Simulation summary

MnP-type PdGe by DFT-PBEsol → density of electronic states g(E) within roughly 0.2 eV on either side of the Fermi level 0.255 states/eV per atom
Mg5HgS3Te3 (space group P3m1) by DFT-r2SCAN → formation enthalpy -1.06 eV per atom
NaCl-type CdSe by PET-OMat-S (machine-learned potential) → shear modulus (VRH average) 30.07 GPa, Hill-averaged Young's modulus 77.63 GPa, C11 107.5 GPa, C12 38.97 GPa, C44 27.56 GPa, Poisson's ratio (Hill) 0.291 [experimental value: CdSe (P63mc): shear modulus = 15.3 GPa, Young's modulus = 41 GPa (polycrystal, 298 K), Poisson's ratio = 0.37]
TiV2NbO8 (space group Pm), -2% biaxial strain in the (010) plane by DFT-PBEsol → total magnetic moment per atom 0.23 μ_B/atom
Hf3Ti4N7 (space group R-3m), pressurized to 8 GPa by DFT-PBE → cell length a 3.073 Å, c-axis lattice parameter 52.51 Å, crystallographic density D_x 9.572 g/cm^3, average nearest-neighbor distance ⟨d_NN⟩ 2.163 Å, minimum distance from Hf to its nearest neighbors 2.205 Å, largest Hf–ligand distance in the first coordination shell 2.226 Å
Hf3ZrN4 (space group Pm-3m) by PET-OMat-S (machine-learned potential) → lowest q = 0 optical phonon frequency ν_opt (minus sign if imaginary) 140.2 cm^-1
NaPt4Sb2 (space group R-3m) by MS2 (remark: doubtful) → density of electronic states g(E) within roughly 0.2 eV on either side of the Fermi level 0.506 states/eV per atom
NbN (space group Fm-3m), on the lattice of ZrN by MACE-MPA-0 (machine-learned potential) → polycrystalline longitudinal elastic wave velocity v_l 5.394 km s⁻¹, aggregate shear-wave velocity V_S 2.407 km s⁻¹, θ_D from the mean sound velocity 350.8 K [experimental value: unstrained NbN (Fm-3m): Debye temperature = 363 K (calorimetric, heat capacity); unstrained NbN (hexagonal epsilon-NbN, P63/mmc): longitudinal speed of sound = 8.77 km/s (ceramic, 300 K, ultrasonic interferometry), transverse speed of sound = 4.91 km/s (ceramic, 300 K, ultrasonic interferometry)]
brezinaite (Cr3S4) by DFT-PBE (remark: not the ground state) → average volume per atom 16.9 Å3/atom [experimental value: volume = 15.71 Å³/atom (diffraction)]
Sr2TiSnO6 (space group I4/m) by DFT (LDA) → average electron effective mass 0.58 mₑ
Fe2Pt3 (space group I4/mmm), in the Fe2Ni3 lattice by DFT-PBE → total magnetic moment per atom 1.05 μ_B/atom
BaSrMn2O6 (space group P-6m2), FM by DFT-HSE06 → maximum site-projected spin moment 2.920 μ_B
C14 HfFe2, uniaxially strained by +2.25% along [0001] by DFT-PBE → cell length a 4.911 Å, c-axis lattice parameter 8.201 Å, crystallographic density D_x 11.25 g/cm^3, average nearest-neighbor distance ⟨d_NN⟩ 2.594 Å, minimum distance from Fe to its nearest neighbors 2.433 Å, largest Fe–ligand distance in the first coordination shell 2.500 Å [experimental value: unstrained HfFe2 (MgZn2 type (C14), P63/mmc): a = 4.978, c = 8.137 Å]
Al3PAs2 (space group P3m1) by PBE0 → computed lowest direct band-gap energy E_dir 3.540 eV
TaW2ReSe8 (space group Pmm2) by r²SCAN+rVV10 → total magnetic moment per atom 0.03 μ_B/atom
Li2LaCd (space group Fm-3m) by DFT-PBE → density of electronic states g(E) within roughly 0.2 eV on either side of the Fermi level 1.169 states/eV per atom, average Fermi velocity 2.594 10⁵ m/s, shear modulus (VRH average) 8.64 GPa, Hill-averaged Young's modulus 23.79 GPa, C11 44.54 GPa, C12 25.79 GPa
TaNbCN (space group Pmm2) by PET-OMat-S (machine-learned potential) → energy difference ΔE with respect to the Cm arrangement having 75% dissimilar-atom pairs -0.474 meV/atom
3C-SiC (space group F-43m), +1% biaxial strain in the (001) plane by PBE0 → computed lowest direct band-gap energy E_dir 6.405 eV [experimental value: unstrained SiC (cubic, F-43m): smallest direct gap = 6.0 eV (300 K)]
Hf2Zr2AuCu (space group C2/m), -1.5% equibiaxial strain in (010) by DFT-PBEsol → density of electronic states g(E) within roughly 0.2 eV on either side of the Fermi level 0.561 states/eV per atom, energy difference ΔE with respect to the unstrained lattice 5.499 meV/atom, average in-plane stress (tensile positive) -2.994 GPa
B6N5As (space group P-62m) by r²SCAN+rVV10 → computed lowest direct band-gap energy E_dir 1.217 eV
LaYGa2O6 (space group R32), pressurized to 5 GPa by DFT-PBEsol → average electron effective mass 0.50 mₑ
TiSeTe (space group P-3m1), +1% biaxial strain in the (0001) plane by PBE+D3(BJ) → cell length a 3.600 Å, c-axis lattice parameter 12.71 Å, crystallographic density D_x 5.923 g/cm^3, average nearest-neighbor distance ⟨d_NN⟩ 2.629 Å, minimum distance from Te to its nearest neighbors 2.800 Å, largest Te–ligand distance in the first coordination shell 2.800 Å [experimental value: unstrained TiSeTe (CdI2 type, P-3m1): density = 5.79 g/cm³ (X-ray diffraction)]
LaY2LuO6 (space group Cm), +0.75% equibiaxial strain in (100) by MACE-MPA-0 (machine-learned potential) → energy difference ΔE with respect to the unstrained lattice 1.311 meV/atom, average in-plane stress (tensile positive) 1.900 GPa
Al4P3As (space group Amm2) by DFT-PBE → harmonic average of the effective mass of holes over crystal directions 0.306 mₑ, shear modulus (VRH average) 45.26 GPa, Hill-averaged Young's modulus 113.9 GPa, Poisson's ratio (Hill) 0.259, estimated Vickers hardness (empirical correlation) 6.834 GPa
cubic CsSnBr3 (space group Pm-3m), +1% equibiaxial strain in (110) by DFT-PBEsol (remark: doubtful: the gap is so narrow that the bands may be inverted) → average electron effective mass 0.07 mₑ
InGaAl4N6 (space group Cm), +1.6% equibiaxial strain in (100) by HSE06@PBE → computed lowest direct band-gap energy E_dir 3.652 eV
TiO2 (space group P6222), -3% biaxial strain in the (11-20) plane by DFT-PBEsol → cell length a 5.643 Å, c-axis lattice parameter 6.087 Å, crystallographic density D_x 2.294 g/cm^3, average nearest-neighbor distance ⟨d_NN⟩ 1.799 Å, minimum distance from O to its nearest neighbors 1.795 Å, largest O–ligand distance in the first coordination shell 1.809 Å [experimental value: unstrained TiO2 (rutile, P42/mnm): density = 4.23 g/cm³ (natural mineral)]
TiCo2Al (space group P4/mmm) by SevenNet-l3i5 (machine-learned potential) → average volume per atom 12.5 Å3/atom
Ge4SSe2Te (space group Pm) by GW (G₀W₀@PBEsol) → computed lowest direct band-gap energy E_dir 0.928 eV
WMo2 (space group P-3m1) by DFT-r2SCAN → density of electronic states g(E) within roughly 0.2 eV on either side of the Fermi level 0.492 states/eV per atom
half-Heusler TiNiSi, uniaxially strained by +1.6% along [111] by HSEsol → computed lowest direct band-gap energy E_dir 1.660 eV
MnFe3Pd2Ni2 (space group P4mm) by DFT-PBE → average volume per atom 12.9 Å3/atom